We ran r²SCAN on Cd3Hg2S5 [R3m] (-1% uniaxial strain along [0001]) and found that its lowest optical-branch frequency at the BZ center (negative for an imaginary mode) is 19.45 cm^-1.

We ran GGA-PBEsol on AlSc2YN4 [#160] and found that its lowest optical-branch frequency at the BZ center (negative for an imaginary mode) is 122.1 cm^-1.

When YMnSi [P4/nmm] is calculated with SevenNet-l3i5 (machine-learned potential), the lowest optical-branch frequency at the BZ center (negative for an imaginary mode) is 126.2 cm^-1.

We ran PET-MAD-S 1.6 (machine-learned potential) on NbKF6 [#225] and found that its cell volume per atom is 23.5 Å3/atom. Measurements on NbKF6 (P-4c2) find a volume of 16.85 Å³/atom (diffraction).

We ran r²SCAN on SrBaK2I6 [#12] and found that its calculated VBM–CBM gap is 4.08 eV.

We ran r2SCAN+D3(BJ) on Lu2YF3Br6 [#12] (uniaxial strain ∥ [001]: -0.5%) and found that its cell volume per atom is 27.7 Å3/atom.

We ran HSE on AlIn3As3Sb [#25] (remark: doubtful) and found that its directionally averaged hole effective mass (harmonic mean) is 0.323 m_e.

We ran r²SCAN on AlZr2N [#160] and found that its resistivity ρ at 300 K is 26.7 μΩ cm.

When GaAl2P3 [P3m1] (+1% uniaxial strain along [0001]) is calculated with rSCAN, the strain energy is 0.989 meV per atom and the uniaxial stress σ (positive in tension) is 1.632 GPa.

When NiPtMo2 [#139] is calculated with GGA-PBEsol, the ρ0λ averaged over transport directions is 7.454 10⁻¹⁶ Ω m², the in-plane ρ0 × λ (⊥ c) is 7.229 10⁻¹⁶ Ω m², the out-of-plane (c-axis) ρλ product is 7.949 10⁻¹⁶ Ω m² and the Poisson's ratio (Voigt–Reuss–Hill average) is 0.318.

When 1T-VSe2 [P-3m1] (+1.6% biaxial strain in the (0001) plane) is calculated with DFT-LDA, the lowest optical-branch frequency at the BZ center (negative for an imaginary mode) is 152.0 cm^-1.

We ran PET-OMat-S+D3(BJ) (machine-learned potential) on KPS2 [#164] and found that its C44 is 31.70 GPa, its Poisson's ratio (Voigt–Reuss–Hill average) is 0.249, its longitudinal sound velocity vl (polycrystalline) is 5.886 km/s, its vt (polycrystal) is 3.402 km/s and its ΘD (elastic) is 408.3 K.